Calculated properties

1. CsAlS3 (space group P21/c): HSE theoretical minimum direct energy gap 3.81 eV
2. C16Ta8TiTm7 (space group P-1): r²SCAN (remark: 4f moments left out) net spin moment 0.00 μB per atom
3. Ni4O5Zn (space group C2/m), (31-2) surface plane: r²SCAN (remark: on (31−2), next to Ni) E_a(NH3* dissociation, r2SCAN) 3.04 eV, energy barrier for dissociating gaseous NH3 on the surface (r²SCAN) 2.16 eV, transition-state (TS) energy for NH3 splitting at the r2SCAN level 2.16 eV
4. BrIn (space group Cmcm), (111) surface plane: r2SCAN+rVV10 surface energy γ 0.21 J/m^2
5. CoInRu6 (space group P4/mmm): r²SCAN formation energy from the elements 0.23 eV/atom
6. In7NpPt2 (space group I4/mmm): r²SCAN net spin moment 0.00 μB per atom
7. GeS3Tl2 (space group P-1): r²SCAN ρ 5.75 g/cc, decomposition energy (negative if stable) -5 meV per atom, cohesive energy 3.33 eV/atom; vs measured: density 5.66 g/cm³ (triclinic, directly measured density)
8. ordered Cd0.2Zn0.8Se (space group I-4m2): G0W0@r2SCAN (with r2SCAN's spin-orbit coupling added) theoretical G0W0+SOC direct band gap 2.31 eV, theoretical offset of the smallest direct gap above the band gap in G0W0 with SOC 0.00 eV
9. α-Hg2MoO4 (space group C2/c): r2SCAN+D4 ρ 8.23 g/cc, decomposition energy (negative if stable) -23 meV per atom
10. As4O12Zr (space group Pbcn): r²SCAN formation energy from the elements -1.63 eV/atom
11. Nd2O3 (space group P-3m1): r²SCAN mean atomic volume 15.5 Å³/atom; vs measured: Nd2O3 (P321): volume 15.35 Å³/atom (diffraction)
12. BaIrO2 (space group Cmcm), (110) surface plane: r²SCAN work function φ 1.96 eV
13. Ag2CdSiTe4 (space group I-4): a search for surface states (r2SCAN+rVV10) (remark: a learned potential puts a cut that couldn't be used 0.07 J/m² lower) theoretical combined extension of occupied and unoccupied surface states into the gap 0.13 eV, theoretical band gap narrowing due to occupied surface states 0.11 eV, theoretical extent of unoccupied surface states into the band gap 0.03 eV
14. Ag8AlGa7Mg16Te32 (space group I-42m): HSEsol formation energy from the elements -0.69 eV/atom
15. CrMo24W7 (space group Fm-3m): r²SCAN theoretical VBM–CBM gap 0.00 eV
16. O6Sc3Y (space group P2_1/m), O_{i} defect: r2SCAN, against HSE06's band edges E_A − E_V 2.20 eV, depth of the deepest CTL from the closest band edge 2.07 eV
17. Be2CeNPt2 (space group I4/mmm), (101) surface plane: GGA-PBEsol surface energy γ 1.86 J/m^2
18. AgCaIn4 (space group Cmcm): revTPSS formation energy from the elements -0.26 eV/atom
19. PaTc2Ti (space group Fm-3m), (311) surface plane: r²SCAN surface energy γ 1.79 J/m^2
20. Ga15Mg2Sr2 (space group R-3m), (01-15) surface plane: r²SCAN surface energy γ 0.53 J/m^2
21. IrSSb (space group Pca2_1): a calculation of effective masses (r2SCAN on HSE06's structure, without spin-orbit coupling) average effective mass of holes 0.70 m_e, m_h* along the lightest direction 0.64 m_e, highest hole effective mass in any crystal direction 0.86 m_e, hole DOS mass 1.83 m_e, splitting between the top two valence bands at the VBM 0.27 eV, smallest energy separation to the next band among states near the valence band maximum 0.00 eV
22. AlCuMg2Se4 (space group I-42m): HSE theoretical minimum direct energy gap 2.72 eV, theoretical E_g (with SOC) 2.67 eV
23. MgAl2SiN4 (space group I-42m), (102) surface: r²SCAN IP 5.17 eV
24. N2NbTi3 (space group Cmcm): r²SCAN formation energy from the elements -1.33 eV/atom